Calculated properties

Compound & Symmetry & System & measured & Theory & Remark & Result \\
\hline
ordered Cd$_{0.8}$Hg$_{0.2}$Te & Cm, No. 8 & - & Cd0.8Hg0.2Te (alloy, F-43m): band gap = 1.05 eV (300 K, optical transmission) & DFT-PBEsol & - & theoretical largest eigenvalue gap in the neighborhood of the Fermi level 0.330 eV; theoretical HOMO-LUMO gap 0.330 eV \\
In$_5$Ga$_3$P$_6$Sb$_2$ & Fmm2, No. 42 & magnesium substituting for indium (Mg$_\text{In}$) (next to 4 P), 1 in 10 & - & DFT-r2SCAN & doubtful & substitutional energy -0.14 eV \\